Crystal & Symmetry & observed & Method & Remark & Calculated E$_{gap}$ [eV] \\
\hline
K2PtSiTe4 & I4/mcm & - & HSE06 & - & 1.82 \\
NbAlTe$_2$Br$_5$ & C2/m & - & HSE06 & - & 1.33 \\
magnesium phosphide MgP$_4$ & P2$_1$/c & - & r2SCAN+rVV10 & - & 0.70 \\
barium tungsten sulfide BaWS$_4$ & I4$_1$/acd & - & HSE06 & - & 2.78 \\
KB$_4$CN$_3$ & P$\bar{6}$m2 & - & HSE06 & - & 2.01 \\
Rb4MgF6 & R-3c & - & HSE06 & - & 7.85 \\
Li3CuS2 & I-42d & - & HSE06 & - & 3.38 \\
titanium tantalum silicide TiTa$_3$Si$_2$ & Cmmm & - & PBEsol & - & 0.00 \\
LiMnPtSn & F-43m & - & r²SCAN & - & 0.00 \\
cesium terbium sulfide CsTbS$_2$ & R$\bar{3}$m & - & r2SCAN+rVV10 & 4f levels left out & 2.40 \\
yttrium silver zirconium fluoride YAgZrF$_8$ & C2/c & - & HSE06 & - & 6.04 \\
Na$_6$Ca$_4$O$_{26}$S$_6$ & P3 & - & HSE06 & - & 5.95 \\
lithium vanadium arsenide Li$_7$VAs$_4$ & C2/c & - & HSE06 & - & 1.69 \\
Ra4ThO6 & R-3c & - & HSE06 & - & 3.87 \\
ScMg$_{15}$BiSi$_7$O$_{32}$ & Cm & - & r2SCAN0 & - & 5.60 \\
tin germanide SnGe$_9$ & P2$_1$ & Ge0.9Sn0.1 (alloy, Fd-3m): smallest direct gap 0.53 eV (film, 59 nm, 82 K, photovoltage spectroscopy) & QSGW & - & 0.52 \\
CsRbAg & R3m & - & r2SCAN+rVV10 & - & 0.00 \\
Cu2NS4 & P2/m & - & r2SCAN+rVV10 & - & 0.00 \\
aluminum fluoride Al$_2$F$_7$ & R3m & - & r²SCAN & - & 4.46 \\
tungsten arsenide W$_9$As & P4/nmm & - & r²SCAN & - & 0.00 \\
RuCd$_2$Cl$_6$ & C2/m & - & G0W0 with spin-orbit coupling & - & 3.09 \\
strontium calcium copper nitride SrCa$_3$Cu$_4$N$_4$ & P$\bar{4}$2m & - & HSE06 & - & 1.22 \\
In$_3$AsSe$_6$ & P$\bar{1}$ & - & DD-r2SCANH with spin-orbit coupling & - & 1.57 \\
calcium hafnium phosphide Ca$_2$Hf$_9$P$_{12}$ & C2/m & - & r²SCAN & - & 0.00 \\